DFT results

## VZrSi2 (#123)
GGA-PBEsol results
remark: doubtful
room-temperature resistivity: 99.5 uOhm cm

## CdLi (#227), on the lattice of LiAl
r²SCAN results
room-temperature resistivity: 5.8 uOhm cm

## Zr2CN (#166)
r²SCAN results
room-temperature resistivity: 12.8 uOhm cm

## B2 IrAl (Pm-3m), at 4 GPa
GGA-PBEsol results
room-temperature resistivity: 3.2 uOhm cm

## TaN (#194)
GGA-PBEsol results
room-temperature resistivity: 16.5 uOhm cm
lab value: TaN (ε, hexagonal B35): resistivity 128 μΩ cm

## LuAu2 (I4/mmm)
r²SCAN results
room-temperature resistivity: 8.3 uOhm cm

## rock-salt TiC (Fm-3m), at 9 GPa
r²SCAN results
room-temperature resistivity: 10.1 uOhm cm
lab value: TiC (NaCl type, Fm-3m) at ambient pressure: resistivity 52 μΩ cm (298 K)

## Ga2Li3 (#166)
r²SCAN results
room-temperature resistivity: 12.4 uOhm cm

## TiAl3-type Ga3Ta
GGA-PBEsol results
room-temperature resistivity: 27.6 uOhm cm

## A15 IrNb3
GGA-PBEsol results
room-temperature resistivity: 39.5 uOhm cm

## TaVB2 (#187)
GGA-PBEsol results
room-temperature resistivity: 21.9 uOhm cm

## GaTi2 (#194), -4.5% biaxial strain in the (0001) plane
GGA-PBEsol results
room-temperature resistivity: 46.4 uOhm cm

## Ga2PAs (R-3m)
GGA-PBEsol results
room-temperature resistivity: 24.0 uOhm cm

## α-WC
r²SCAN results
room-temperature resistivity: 12.9 uOhm cm
lab value: resistivity 19.2 μΩ cm (WC type)

## fluorite-type NiSi2
r²SCAN results
room-temperature resistivity: 11.6 uOhm cm
lab value: resistivity 50 μΩ cm (295 K)

## rock-salt ZrC (#225)
GGA-PBEsol results
room-temperature resistivity: 16.1 uOhm cm
lab value: resistivity 63 μΩ cm (fcc, pyrolytic deposit)

## bcc V
r²SCAN results
remark: doubtful
room-temperature resistivity: 33.1 uOhm cm
lab value: resistivity 19.6 μΩ cm (bcc, 293 K)

## B2 AgMg
GGA-PBEsol results
room-temperature resistivity: 3.8 uOhm cm
lab value: resistivity 4.873 μΩ cm

## AlB2-type YB2 (#191)
GGA-PBEsol results
room-temperature resistivity: 13.0 uOhm cm
lab value: resistivity 39 μΩ cm (300 K)

## TaSiC2 (#156)
GGA-PBEsol results
room-temperature resistivity: 67.0 uOhm cm

## body-centered tetragonal In
GGA-PBEsol results
room-temperature resistivity: 7.7 uOhm cm
lab value: resistivity 8 μΩ cm (body-centered tetragonal, 273 K)

## L12 Al3Lu (#221)
r²SCAN results
room-temperature resistivity: 6.9 uOhm cm

## Al2RuNi (#123)
GGA-PBEsol results
room-temperature resistivity: 8.9 uOhm cm

## Mo3Ni (Pm-3m)
GGA-PBEsol results
room-temperature resistivity: 11.4 uOhm cm

## Ru3Pt (#187)
GGA-PBEsol results
room-temperature resistivity: 10.1 uOhm cm

## δ′-NbN (P63/mmc)
GGA-PBEsol results
room-temperature resistivity: 14.7 uOhm cm
lab value: NbN (phase not stated): resistivity 58 μΩ cm

## Y2C (#166), +4.5% biaxial strain in the (0001) plane
GGA-PBEsol results
remark: doubtful
room-temperature resistivity: 87.8 uOhm cm
lab value: unstrained Y2C (R-3m): resistivity 217 μΩ cm (polycrystal, 300 K)

## L12 AlZr3
r²SCAN results
room-temperature resistivity: 36.4 uOhm cm
lab value: resistivity 93 μΩ cm (293 K)

## Ru2Ir (P-3m1)
GGA-PBEsol results
room-temperature resistivity: 8.0 uOhm cm

## Ta2ZrC3 (#139)
GGA-PBEsol results
room-temperature resistivity: 19.0 uOhm cm

## Ru2LaSi2 (#139)
GGA-PBEsol results
room-temperature resistivity: 15.4 uOhm cm

## hexagonal TaB2, -1% biaxial strain in the (11-20) plane
GGA-PBEsol results
room-temperature resistivity: 8.7 uOhm cm
lab value: unstrained TaB2 (AlB2 type, P6/mmm): resistivity 33 μΩ cm